Calculated properties

crystal, symmetry, system, experiment, method, remark, result
wurtzite ZnSe, P63mc, "(10-10) surface, 3.4 Å film", "bulk ZnSe (wurtzite, P63mc): band gap 2.8 eV (300 K, direct)", HSEsol, -, "computed direct gap Eg,dir 3.340 eV"
BAlN2 (11-20) surface, "P3m1, trigonal", slab thickness = 5.7 Å, -, DFT-PBEsol, -, ionisation energy 5.11 eV
fluorite-type CoSi2, Fm-3m, "(111) surface, 12.3 Å film", -, PET-OMat-S (machine-learned potential), -, γ_surf 1.28 J/m2
ordered InAs0.5Sb0.5, "P-4m2, tetragonal", "Te_As center, 1/8 substitution", -, DFT-r2SCAN, -, computed energy gap between occupied and unoccupied states 0.000 eV
SnGeSiN4, "Pm, monoclinic", -, -, DFT-PBEsol, -, B0 134 GPa
rhombohedral Sb, R-3m, "(0001) surface, 11.0 Å film", -, PET-OMat-S (machine-learned potential), -, γ_surf 0.19 J/m2
ordered Cd0.5Zn0.5Se0.5Te0.5 (11-20) surface, "P3m1, trigonal", slab thickness = 8.7 Å, -, PBE+D3(BJ), doubtful: it includes the strain energy of another functional's geometry, γ_surf 0.27 J/m2
NbTi4N5, "C2/m, monoclinic", "C_N center (next to 2 Nb and 4 Ti), 1/15 substitution", -, SevenNet-l3i5 (machine-learned potential), -, substitutional energy 1.38 eV
ordered Hf0.5Zr0.5C (10-10) surface, "R-3m, rhombohedral", slab thickness = 5.7 Å, -, DFT-PBE, doubtful: it includes the strain energy of another functional's geometry, γ_surf 3.88 J/m2
ScGa3C3, P-6m2, "(11-20) surface, 8.6 Å film", -, DFT-r2SCAN, -, "computed direct gap Eg,dir 0.633 eV"
Sc3InN4, C2/m, "Ga substituting for In, 1 in 4", -, DFT-r2SCAN, -, computed largest Eg near the Fermi energy 1.006 eV; computed energy gap between occupied and unoccupied states 1.006 eV
CsCl-type PdLi, "Pm-3m, cubic", "Pt_Pd center, 1/16 substitution", -, SevenNet-l3i5 (machine-learned potential), -, substitutional energy -0.06 eV
ordered W0.5Mo0.5SSe, "Cm, monoclinic", "nanosheet, 3L", "W0.5Mo0.5SSe (alloy, P63/mmc): optical gap 1.74 eV (nanostructure, UV-Vis absorbance)", DFT (LDA), -, computed Eg 0.92 eV
R8 Ge, "R-3, rhombohedral", -, -, DFT (LDA), -, computed Eg 0.00 eV
ordered Al0.75Ga0.25Sb0.5As0.5, "Cmm2, orthorhombic", -, -, revPBE, -, V/N 27.3 Å³ per atom
FeB-type TiSi, Pnma, "(010) surface, 9.1 Å film", -, PET-OMat-S (machine-learned potential), -, γ_surf 1.86 J/m2